In experiments on NbBO4 (I41/amd), the density is 5.27 g/cm³ (zircon type, X-ray density). Calculations on schiavinatoite (NbBO4) with HSE06 yield a calculated least direct gap of 4.33 eV, a density of 5.29 g/cm³ and an energy above competing phases of -27 meV/atom.
Calculations on MgCsP (space group P4/nmm) with HSEsol yield a calculated least direct gap of 1.97 eV, a calculated band gap with spin-orbit coupling of 1.90 eV, a density of 3.71 g/cm³ and an energy above competing phases of -147 meV/atom.
Calculations on Bi2O2Se (space group I4/mmm) with HSE06 yield a calculated least direct gap of 2.19 eV, a calculated band gap with spin-orbit coupling of 0.87 eV, a density of 9.55 g/cm³ and an energy above competing phases of -29 meV/atom.
Experiment gives CuIn5S8 (alloy, Fd-3m) a smallest direct gap of 1.62 eV (300 K, photoresponse edge of a surface barrier). Calculations on CuIn5S8 (space group F-43m) with HSE06 yield a calculated least direct gap of 1.24 eV.
Calculations on MgAs4 (space group P4_12_12) with HSE06 yield a calculated least direct gap of 1.48 eV.
With r2SCAN+rVV10, we obtain for CuHg2BS4 (space group I-4) a calculated least direct gap of 0.46 eV.
Calculations on SiSeS (space group C2/m) with r2SCAN+rVV10 yield a calculated least direct gap of 2.85 eV.
Calculations on MgNbBr6 (space group P-31c) with HSE06 yield a calculated least direct gap of 1.42 eV.